First-principles data

LDA predicts that the Sr-Au-Zn compound SrAu5Zn [I-4m2] has a V/N of 18.7 Å³ per atom.
PBEsol gives hafnium tin oxide (HfSnO4) [I-4m2] (+0.8% biaxial strain in the (110) plane) a V/N of 13.9 Å³ per atom.
PBEsol gives ZrTiBSe [R3m] a V/N of 15.4 Å³ per atom.
PET-MAD-S 1.6 (machine-learned potential) gives ordered Ga0.5In0.5As0.5Sb0.5 [P3m1] a V/N of 28.7 Å³ per atom.
PET-MAD-S 1.6 (machine-learned potential) predicts that ordered InCl0.4Br0.6 [C2/m] has a V/N of 34.4 Å³ per atom.
r2SCAN predicts that Li2TiTeO6 [R3] has a V/N of 10.7 Å³ per atom.
Experimentally, unstrained SiC (P3m1) has a volume of 10.34 Å³/atom (diffraction). GFN1-xTB (tight binding) predicts that 10H-silicon carbide [P3m1] (+0.5% biaxial strain in the (10-10) plane) has a V/N of 11.4 Å³ per atom.
In experiments on SrAgAs (P63/mmc), the volume is 24.55 Å³/atom (diffraction). r2SCAN gives strontium silver arsenide (SrAgAs) [P-6m2] a V/N of 25.3 Å³ per atom.
WC predicts that hafnium tantalum nickel silicide (HfTaNi4Si4) [Cmmm] has a V/N of 13.0 Å³ per atom.
In the lab, TaPt3 (Pmmn) shows a volume of 15.39 Å³/atom (diffraction). optB88-vdW gives the Ta-Pt compound TaPt3 [P4/mmm] a V/N of 16.1 Å³ per atom.
HSE06 gives Ca2PbWO6 [C2/m] a V/N of 14.3 Å³ per atom.
MACE-MPA-0 (machine-learned potential) predicts that yttrium lutetium oxide (Y3LuO8) [Cm] has a V/N of 13.0 Å³ per atom.